Computed values

When AgBSnO$_{4}$ in I-4, no. 82 is calculated with DFT (PBEsol), the mean atomic volume is 13 A^3/atom. In experiments on CuAlO2 (P63/mmc), the volume is 9.99 Å³/atom (diffraction). We ran MS-B86bl on 2H-CuAlO2 in P63/mmc and found that its mean atomic volume is 10 A^3/atom. In the lab, unstrained TaV2 (Fd-3m) shows a volume of 15.29 Å³/atom (diffraction). When C15 TaV$_{2}$ (-1.6% (111) biaxial strain) is calculated with PET-MAD-S 1.6 (machine-learned potential), the mean atomic volume is 15 A^3/atom. We ran vdW-DF3-opt2 on TiZrPbSe6 in R3 and found that its mean atomic volume is 25 A^3/atom. We ran DFT (PBEsol) on ordered In$_{0.5}$Ga$_{0.5}$Se in P-1, no. 2 and found that its mean atomic volume is 26 A^3/atom. When Ga4AlAs3Sb2 in R3m is calculated with GAM, the mean atomic volume is 27 A^3/atom. When Cu$_{3}$Sc$_{3}$SiSe$_{8}$ in P-4, no. 81 (-3.6% (001) biaxial strain) is calculated with PET-OMAD-S (machine-learned potential), the mean atomic volume is 23 A^3/atom. We ran SevenNet-l3i5 (machine-learned potential) on Mg$_{4}$Sc$_{3}$Ag in Im-3m, no. 229 and found that its mean atomic volume is 22 A^3/atom. We ran r2SCAN meta-GGA on La$_{2}$PtAu in R-3m, no. 166 and found that its mean atomic volume is 29 A^3/atom. We ran SG4 on InAl2P2As in I-4m2 (-1.5% biaxial strain in the (110) plane) and found that its mean atomic volume is 22 A^3/atom. We ran r2SCAN+D3(BJ) on Al2Te2ClI in P1 and found that its mean atomic volume is 35 A^3/atom. We ran optB88-vdW on YBiO2I2 in P4mm and found that its mean atomic volume is 25 A^3/atom. When InB$_{3}$As$_{2}$Sb$_{2}$ in P-4m2, no. 115 is calculated with MS0, the mean atomic volume is 19 A^3/atom. We ran PBEsol+D3 on SrAl2As2 in P63/mmc and found that its mean atomic volume is 24 A^3/atom. As measured, Ti2CS (P63/mmc) has a volume of 12.49 Å³/atom (diffraction). When Ti$_{2}$CS in R3m, no. 160 is calculated with SCAN, the mean atomic volume is 12 A^3/atom. When Zr$_{2}$TiS$_{3}$H$_{3}$I$_{3}$ in Cm, no. 8 is calculated with optPBE-vdW, the mean atomic volume is 20 A^3/atom.